CaPtGa6 (P4/mmm) / TPSS / computed bandgap energy 0.00 eV
K2NaLaF6 (I4/m), biaxial ε∥ = -1.5%, (001) plane / DFT (PBEsol) / computed bandgap energy 6.19 eV
HfZr2NiSi4 (Pm), biaxial ε∥ = -1.5%, (010) plane / DFT (PBEsol) / computed bandgap energy 0.00 eV
ordered In0.5Al0.5Sb0.5As0.5 (P3m1) / hybrid DFT (HSE06) / computed bandgap energy 0.63 eV
Co3Ni (P-6m2), biaxial ε∥ = -0.5%, (0001) plane / PBEsol+SOC / computed bandgap energy 0.00 eV
C16H12O2 (P2_1/c) / DD-r2SCANH / computed bandgap energy 3.99 eV
Ni2PdAl (P4/mmm) / DFT (LDA) / computed bandgap energy 0.00 eV
Na2Cu2CrTe4 (C2/m) / r2SCAN+rVV10 / computed bandgap energy 0.00 eV
UAgSi (P6_3/mmc) / hybrid DFT (HSE06) / computed bandgap energy 0.00 eV
Rb4HfSe4 (I-42m), with the lattice vectors of Rb4HfS4 / DFT (r2SCAN) / computed bandgap energy 2.66 eV
In5Al2Sb7 (I-4m2) / DFT (LDA) / computed bandgap energy 0.00 eV
In4Sn3 (R-3m) / MS1 / computed bandgap energy 0.00 eV
UAl3 (Pm-3m), +2.25% uniaxial strain along [001] / TM (remark: not the ground state) / computed bandgap energy 0.00 eV [experimental value: unstrained UAl3 (Pm-3m): band gap = 0 eV (a metal, no gap)]
In3CdBi (P2_1/m) / hybrid DFT (HSE06) / computed bandgap energy 0.00 eV
gamma-Cu3Sn (Fm-3m), at 12 GPa / DFT (PBEsol) / computed bandgap energy 0.00 eV [experimental value: Cu3Sn (phase not stated) at ambient pressure: band gap = 0 eV (a metal, no gap)]
GeH2ClI (Pna2_1), P = 4 GPa / DFT (LDA) / computed bandgap energy 3.08 eV
HfSnS4 (P-3m1) / HISS+SOC / computed bandgap energy 2.27 eV
W2IrRh3Al2 (Fmm2) / hybrid DFT (HSE06) / computed bandgap energy 0.00 eV
H8TiN2F6 (P-3m1), P = 3 GPa / DD-r2SCANH / computed bandgap energy 10.19 eV
CsZn4Bi3 (P4/mmm) / DFT (PBEsol) / computed bandgap energy 0.00 eV
ordered Ge0.5Sn0.5Hf2C2 (I-4), with the lattice vectors of GeTa4C4Sn / WC / computed bandgap energy 0.39 eV
C22H8NiO6S12 (P2_1/c), P = 1.5 GPa / rVV10 / computed bandgap energy 0.54 eV
IrAg7 (Fm-3m), P = 3 GPa / hybrid DFT (HSE06) / computed bandgap energy 0.00 eV
K3TeF (Pm-3m) / HSE06@PBE / computed bandgap energy 3.30 eV
NbSiSe (P4/nmm), biaxially strained by +1.6% in the (001) plane, cell otherwise fixed / DFT (LDA) / computed bandgap energy 0.00 eV
lanthanum diselenide (P4/nmm) / hybrid DFT (HSE06) / computed bandgap energy 0.00 eV [experimental value: LaSe2 (P21/c): band gap = 1.06 eV (film, optical transmission)]
C2MgN2Se2 (P2_1/c), P = 4.5 GPa / HSE12s / computed bandgap energy 3.70 eV
ordered CsK0.5Rb0.5S3 (Cm) / PBE0 / computed bandgap energy 3.27 eV
CaLaNi4As4 (P4/mmm) / PBEsol+SOC / computed bandgap energy 0.00 eV
scandium(III) telluride (Fddd) / r2SCANh / computed bandgap energy 0.78 eV
calcium thiogallate (I422) / evGW0@r2SCAN / computed bandgap energy 4.66 eV [experimental value: CaGa2S4 (orthorhombic, Fddd): band gap = 4.2 eV]
Cd2N (Pbcn) / DFT (PBEsol) / computed bandgap energy 0.00 eV